| Compound | Space group | System | Functional | Remark | Result | experimental value |
|---|---|---|---|---|---|---|
| β-AgMgSb | - | neutral magnesium antisite on the silver site, calculated in a cell of 24 atoms | PBE | - | mean outward shift of the defect site's first shell of neighbours 0.024 Å; largest shift of a host atom 0.213 Å | - |
| zinc-blende SiGe | - | - | PBEsol | - | bulk modulus 82 GPa | - |
| zinc-blende BN | - | (110) facet, 9.0 Å thin film | PBE | - | electron affinity 4.32 eV | BN (cubic, F-43m): electron affinity -0.3 eV |
| Al₂SeS | Pmn2₁, No. 31 | neutral aluminum vacancy (next to 1 Al and 3 S), 32-atom host supercell, chemical potentials taken from the elemental phases | PBE | - | formation energy 2.90 eV | - |
| TaGe2 | P6222 | (0001) surface, 6.7 Å film | AM05 | - | work function 4.19 eV | - |
| MoAs | P6₃/mmc, No. 194 | phosphorus substitutional on arsenic, dopant: P, 6.25% | PBE | - | density of states within about 0.4 eV of the Fermi level 0.479 states/eV per atom | - |
| GeSSe | P3m1, No. 156 | free-standing 2D crystal, 2-layer slab | r2SCAN+D3(BJ) | doubtful | ionization energy 5.73 eV | - |
| Zn₂Ni₂TiSiO₈ | Imm2, No. 44 | - | PBE | - | largest spin moment on one atom 1.551 μB | - |
| Nb₂RuPt | P4/mmm, No. 123 | neutral ruthenium antisite on the niobium site, calculated in a cell of 32 atoms | r2SCAN | - | density of states within about 0.4 eV of the Fermi level 0.716 states/eV per atom | - |
| CdHg₃Te₄ | P-43m, No. 215 | neutral mercury vacancy, calculated in a cell of 32 atoms | PBEsol | - | computed gap between filled and empty levels 0.000 eV | - |
| BeFeNiSi | - | (110) slab, ca. 8 Å thick, outermost beryllium exchanged for zinc | PBEsol | doubtful | magnetic moment 0.10 μB per atom | - |
| ZrTiO4 | P21 | - | PBE | doubtful: it includes the strain energy of another functional's geometry | formation energy -3.24 eV per atom | ZrTiO4 (orthorhombic alpha-PbO2 type, disordered, Pbcn): formation enthalpy -2015 kJ/mol (powder, 298 K, oxide-melt solution calorimetry with tabulated oxide enthalpies) |
| InGa₃Se₄ | Cm, No. 8 | - | MS2 | doubtful: it includes the strain energy of another functional's geometry | formation energy -0.56 eV per atom | - |
| Rb₂SbCl₆ | Fm-3m, No. 225 | - | r2SCAN | - | volume 29.6 Å³ per atom | volume 28.96 Å³/atom (293 K, diffraction) |
| pyrite-type RuSe₂ | - | (001) facet, 8.9 Å thin film | PBEsol | - | ionization energy 4.97 eV | - |
| AlAg | P4/mmm | neutral Ag vacancy (next to 8 Ag and 4 Al), 24-atom cell, Ag-rich | SevenNet-0 (machine-learned potential) | - | formation energy 0.54 eV | - |
| SnS | Pnma, No. 62 | (010) facet, 8.0 Å thin film | HSE06 | - | computed band gap 1.68 eV | bulk SnS (orthorhombic, Pnma): band gap 1.08 eV (single crystal, 300 K, indirect, optical absorption) |
| In₂V₂O₃S₃ | C2, No. 5 | chlorine substitutional on sulfur (4-fold site), dopant: Cl, 16.7% | PBEsol | - | density of states within about 0.4 eV of the Fermi level 0.442 states/eV per atom; spin polarisation near the Fermi level 67.90 %; net spin moment of the cell 8.238 μB; largest spin moment on one atom 1.895 μB | - |
| alpha-cristobalite SiO₂ | - | (001) facet, 7.1 Å thin film | LDA | - | electron affinity 4.93 eV | SiO2 (phase not stated): electron affinity 0.9 eV |
| demicheleite-(I) (BiSI) | Pnma, No. 62 | (010) facet, 6.3 Å thin film | PBE0@PBE | - | computed band gap 3.07 eV | bulk BiSI (Pnma): band gap 1.5 eV (powder, room-temperature diffuse reflectance) |
| Ni₅CuAl₆ | Cmmm, No. 65 | - | EAM (force field) | - | volume 13.4 Å³ per atom | - |
| Co₂PBr | P-6m2, No. 187 | (11-20) facet, 8.0 Å thin film | PBEsol | - | mean distance to the nearest neighbour 2.203 Å; distance between the film's outermost nuclei 7.941 Å; shortest distance between two atoms 2.121 Å | - |
| GeSb₂Se₄ | - | tellurium substitutional on selenium (site 4 of 4) in a sheet, 1 out of 16 | vdW-DF-C09 | doubtful | electron affinity 4.65 eV | - |
| MgZn₃O₄ | P3m1, No. 156 | - | HSE06@PBE | - | computed widest gap near the Fermi level 2.962 eV; computed gap between filled and empty levels 2.962 eV | MgZn3O4 (alloy, P63mc): band gap 3.83 eV (film, optical absorption) |
| WCoB | Pnma | - | SevenNet-0 (machine-learned potential) | - | formation energy -0.52 eV per atom | - |
| ZrScAg₃Hg₃ | Pm, No. 6 | - | r2SCAN | - | formation energy -0.17 eV per atom | - |
| RuNiAl₂ | P4/mmm, No. 123 | (110) facet, 6.3 Å thin film | PBE | doubtful: it includes the strain energy of another functional's geometry | surface energy 1.90 J/m² | - |
| PbSnSe₂ | - | free-standing 2D crystal | HSE06@PBE | doubtful | electron affinity 2.82 eV | - |
| Cu₃Sn | Pmmn, No. 59 | (100) facet, 8.7 Å thin film | PBE | - | mean distance to the nearest neighbour 2.643 Å; distance between the film's outermost nuclei 6.901 Å; shortest distance between two atoms 2.596 Å | - |
| TiTaAl₆ | P4/mmm, No. 123 | tin substitutional on aluminum (next to 8 Al and 4 Ta), 1 out of 24 | PBE | - | substitution energy 1.30 eV | - |
| LaLuO₃ | P3m1, No. 156 | (11-20) facet, 3.8 Å thin film | PBEsol | - | ionization energy 4.50 eV | - |
| TiFeCl₆ | R3, No. 146 | free-standing 2D crystal, 1L nanosheet | r2SCAN+rVV10 | doubtful: the cells may be in different spin or electronic states, so their differences needn't come from the stated change | largest spin moment on one atom 3.757 μB | - |